Simulation summary

InMn2AlSn2 (space group P4mm), ferromagnetic (110) sheets with alternating magnetization by DFT (PBE) => density of states within about 0.4 eV of the Fermi energy 0.670 states/eV per atom, largest atomic spin magnetic moment 2.855 μB, E − E_FM (FM-initialized reference) 43.28 meV per Mn atom
GaInNAs (space group R3m), at 2 GPa by optB88-vdW => density of states within about 0.2 eV of the Fermi energy 0.240 states/eV per atom
spinel CuGa2O4 by r2SCAN meta-GGA => density of states within about 0.4 eV of the Fermi energy 0.422 states/eV per atom, spin polarisation near the Fermi level -97.31 %, largest atomic spin magnetic moment 0.649 μB
Zn4GeSiO8 (space group I-4) by r2SCAN meta-GGA (remark: doubtful) => hole conductivity effective mass (directional harmonic mean) 2.821 mₑ
Mn2Os2O7 (space group Fd-3m) by r2SCAN meta-GGA => largest atomic spin magnetic moment 4.530 μB
ordered Sn0.5Ge0.5S2 (space group P2/m), strained +2.25% in shear between [010] and [001] by TASK => calculated band gap E_g 1.4 eV
Hg3S2Se (space group Cm) by HSE06 hybrid DFT => calculated band gap E_g 0.2 eV
CuMnAs (space group Pmm2), -0.5% isotropic strain within the (001) plane by DFT (PBEsol) => lattice parameter a 3.607 Å, lattice parameter b 3.723 Å, unit-cell edge length c 6.058 Å, density 7.894 g cm⁻³, mean nearest-neighbour distance 2.442 Å, minimum first-shell coordination distance d_min of As 2.419 Å
ordered Ge0.5Si0.5O2 (space group P21), +3% strain along [100], no Poisson relaxation by DFT (PBE) (remark: doubtful) => hole conductivity effective mass (directional harmonic mean) 2.886 mₑ
TiSiTe, sheet, on the lattice of ZrSiTe by HSE06 hybrid DFT => calculated band gap E_g 0.0 eV
AgMnVF6 (space group C2) by r2SCAN meta-GGA => largest atomic spin magnetic moment 4.630 μB
GeTe, two-dimensional crystal, in-plane ε_xx = ε_yy = +1.5% by DFT (PBEsol) => valence band maximum below the vacuum level 4.3 eV
PbSnBr4 (space group P4/nmm) by rev-vdW-DF2 => calculated band gap E_g 1.2 eV
CdSn5O6 (space group Cm) by HSE06@PBE => calculated minimum direct energy gap 2.022 eV
delta-GaSe by PBE+D3(BJ) => volume 24 Å^3/atom [experimental value: volume 24.41 Å³/atom (diffraction)]
Sr2TiSnO6 (space group C2/m) by rigid-ion Morse (force field) (remark: doubtful) => volume 13 Å^3/atom